BaPbZr2O6 [I4mm] by PBE0@PBE => calculated minimum direct band gap 5.999 eV
PbZn<sub>6</sub>S<sub>7</sub> [No. 160] by DFT (PBE) => calculated minimum direct band gap 1.167 eV
LaYAl<sub>2</sub>O<sub>6</sub> [No. 164] by r2SCAN meta-GGA => calculated minimum direct band gap 4.399 eV
In<sub>5</sub>Ga<sub>3</sub>O<sub>12</sub> [No. 1], (001)-plane biaxial strain: +1% by DFT (PBE) => calculated minimum direct band gap 1.114 eV
α-GeSe [Pnma], +0.75% uniaxial strain along [001] by HSE06 hybrid DFT => calculated minimum direct band gap 1.423 eV; vs observed: unstrained GeSe (orthorhombic layered, Pnma): smallest direct gap 1.21 eV (300 K, photoreflectance)
Al<sub>2</sub>SeS [No. 164] by PW91 => calculated minimum direct band gap 2.359 eV
InGaSe2, sheet by DFT (PBEsol) => calculated minimum direct band gap 1.648 eV
InGaS<sub>2</sub> [No. 160] by r²SCAN+D3(BJ) => calculated minimum direct band gap 1.504 eV
LiAgH<sub>2</sub> [No. 31] by DFT (PBE) => calculated minimum direct band gap 2.023 eV
Mg<sub>3</sub>ZnO<sub>4</sub> [No. 221], -1.5% strain applied along the [111] axis by HSE06@PBE => calculated minimum direct band gap 4.868 eV
w-BN [P63mc] by GLLB-SC => calculated minimum direct band gap 10.80 eV; vs observed: BN (hexagonal (layered), P63/mmc): smallest direct gap 6.42 eV (film, 300 K, photocurrent excitation spectroscopy)
BC2N [Pmm2] by HSE06@PBE => calculated minimum direct band gap 3.098 eV
In<sub>2</sub>GaAlAs<sub>4</sub> [No. 6] by LAK => calculated minimum direct band gap 0.706 eV
K2PdC2 [P-3m1], +1.2% uniaxial strain along [0001] by HSE06 hybrid DFT => calculated minimum direct band gap 2.358 eV; vs observed: unstrained K2PdC2 (P-3m1): smallest direct gap 2.55 eV (powder, diffuse reflectance)
Th<sub>2</sub>FeS<sub>5</sub> [No. 15], spin polarization neglected by DFT (PBEsol) => calculated minimum direct band gap 0.260 eV
CsAgMoS4 [F-43m] by r2SCAN meta-GGA => calculated minimum direct band gap 2.073 eV
HfZrO4 [P-4m2], +3.6% biaxial strain in the (001) plane by DFT (PBEsol) => calculated minimum direct band gap 3.564 eV
Ga<sub>5</sub>AlN<sub>6</sub> [No. 6] by HSE06@PBE => calculated minimum direct band gap 3.376 eV
SiGe [No. 156], shear strain of +1.5% between the [1-100] and [0001] directions by DFT-LDA => calculated minimum direct band gap 0.464 eV
4H-SiC, starting from the P63mc structure by DFT (PBEsol) => calculated minimum direct band gap 3.247 eV; vs observed: SiC (cubic, F-43m): smallest direct gap 6.0 eV (300 K)
rock salt AlN by DFT (PBE) => calculated minimum direct band gap 5.432 eV; vs observed: AlN (F-43m): smallest direct gap 5.93 eV (film, spectroscopic ellipsometry)
GeTe, sheet by WC => calculated minimum direct band gap 0.892 eV
NaLaW2O8 [I-4], +3% uniaxial strain along [001] by DFT (PBE) => calculated minimum direct band gap 4.144 eV; vs observed: unstrained NaLaW2O8 (I41/a): optical gap 4.07 eV (powder, UV absorption spectroscopy)
CsLaMoO5 [P4/nmm], at 3 GPa by HSE06@PBE => calculated minimum direct band gap 5.040 eV
HfZr<sub>3</sub>O<sub>8</sub> [No. 1], (001)-plane biaxial strain: -4.5% by GW (G₀W₀@PBEsol) => calculated minimum direct band gap 5.816 eV
stishovite (SiO<sub>2</sub>) [No. 136] by DFT (PBEsol) => calculated minimum direct band gap 4.981 eV; vs observed: optical gap 8.75 eV (single crystal, 290 K, optical absorption threshold)
Pb<sub>5</sub>ZnS<sub>5</sub>Se [No. 3] by GLLB-SC => calculated minimum direct band gap 1.679 eV
Mg<sub>2</sub>Cd<sub>3</sub>Zn<sub>3</sub>O<sub>8</sub> [No. 156], +2.4% strain applied along the [0001] axis by DFT-LDA => calculated minimum direct band gap 0.297 eV
Ga<sub>2</sub>AlN<sub>3</sub> [No. 156], (11-20)-plane biaxial strain: +1% by HSE06@PBE => calculated minimum direct band gap 3.574 eV; vs observed: Ga2AlN3 (alloy, P63mc): band gap 4.09 eV (film, photoluminescence peak)
Ba<sub>3</sub>CdF<sub>8</sub> [No. 6], +1.2% strain applied along the [100] axis by HSE06@PBE => calculated minimum direct band gap 7.017 eV
Pb<sub>3</sub>Zr<sub>2</sub>TiO<sub>9</sub> [No. 6], (001)-plane biaxial strain: -2% by HSEsol => calculated minimum direct band gap 4.058 eV
1T-HfS<sub>2</sub> [No. 164], -1% strain applied along the [1-100] axis by GW (G₀W₀@LDA) => calculated minimum direct band gap 2.801 eV